Simulation summary

DFT (r2SCAN) predicts that Hf3MoN6 [Cmc21, orthorhombic] has a calculated E_gap of 1.87 eV.
HSE06+D3 gives PdCrSe3 [P-31m, trigonal] a calculated E_gap of 0.00 eV.
DFT (r2SCAN) gives NaMnCrTe3 [P-6c2, hexagonal] a calculated E_gap of 0.30 eV.
DFT (r2SCAN) predicts that CuNbO4 [P21/c, monoclinic] has a calculated E_gap of 1.16 eV.
GW (G0W0 from r2SCAN) gives ScInF6 [R-3, rhombohedral] a calculated E_gap of 10.52 eV.
r2SCAN+rVV10 gives BaSc2(SeO3)4 [P-1, triclinic] a calculated E_gap of 4.51 eV.
DFT (r2SCAN) predicts that ScB (scandium monoboride) [Pmmm, orthorhombic] has a calculated E_gap of 0.00 eV.
DFT (r2SCAN) gives SrVO3F [P21/c, monoclinic] a calculated E_gap of 3.79 eV.
hybrid DFT (HSE06) predicts that TcAlC2 [P63/mmc, hexagonal] has a calculated E_gap of 0.37 eV.
r2SCAN+rVV10 gives Ti2Ni3As4 [P21/m, monoclinic] a calculated E_gap of 0.00 eV.
hybrid DFT (HSE06) predicts that Cu2MgSiS4 [Pmn21] has a calculated E_gap of 3.07 eV. Experimentally, Cu2MgSiS4 (Pmn21) has a band gap of 3.2 eV (powder, UV/Vis/NIR diffuse reflectance).
hybrid DFT (HSE06) predicts that Sr3AgOsO6 [R-3c] has a calculated E_gap of 2.61 eV.
r2SCANh predicts that GaAlS3 [Cc, monoclinic] has a calculated E_gap of 3.43 eV.
DFT (r2SCAN) gives BaSeO2(SO4) [P21, monoclinic] a calculated E_gap of 3.50 eV.
r2SCAN+U+rVV10 predicts that CrSi2O5 [C2/m] has a calculated E_gap of 2.72 eV.
DFT (r2SCAN) gives TaPt2B [Pnma, orthorhombic] a calculated E_gap of 0.00 eV.
DFT (r2SCAN) gives Cu3Co3Se8 [R-3m, rhombohedral] a calculated E_gap of 0.00 eV.
r2SCAN+rVV10 gives Al5BiP4 [Pna21, orthorhombic] a calculated E_gap of 1.83 eV.
r2SCAN+U predicts that SrMnGeO5 [P63/mmc, hexagonal] has a calculated E_gap of 2.26 eV.
r2SCAN+rVV10 predicts that Zn3AlSb3 [P3, trigonal] has a calculated E_gap of 0.00 eV.
DFT (r2SCAN) gives ZnZrN [P3m1, trigonal] a calculated E_gap of 0.00 eV.
DFT (r2SCAN) gives Zn2WO5 [C2, monoclinic] a calculated E_gap of 1.69 eV.
DFT (r2SCAN) predicts that RuO2 (ruthenium dioxide) [Pa-3, cubic] (spin-restricted) has a calculated E_gap of 0.00 eV. Experimentally, RuO2 (phase not stated) has a band gap of 0 eV (metallic, no gap).
DFT (r2SCAN) predicts that BeZrTe [P-3m1, trigonal] has a calculated E_gap of 0.00 eV.
DFT (r2SCAN) gives InSi [Cccm, orthorhombic] a calculated E_gap of 0.00 eV.
hybrid DFT (HSE06) predicts that TiTa2O6(O2) [F222, orthorhombic] has a calculated E_gap of 2.90 eV.
r2SCAN+rVV10 gives TiTaBi2 [P4bm, tetragonal] a calculated E_gap of 0.00 eV.
HSE06 with spin-orbit coupling predicts that Cs3BaSrAu4Bi [R3m, rhombohedral] has a calculated E_gap of 0.00 eV.
r2SCAN+U gives La2MgNiO5 [I4/mmm, tetragonal] a calculated E_gap of 1.99 eV.
hybrid DFT (HSE06) gives B2CO [P-4m2] a calculated E_gap of 2.86 eV.
DFT (r2SCAN) gives CdPo [P63mc] a calculated E_gap of 0.00 eV.
hybrid DFT (HSE06) predicts that K2V3O8 [P4bm] has a calculated E_gap of 3.12 eV. When it is measured, the optical gap is 0.5 eV (in the basal plane, ab-plane reflectance with Kramers-Kronig analysis).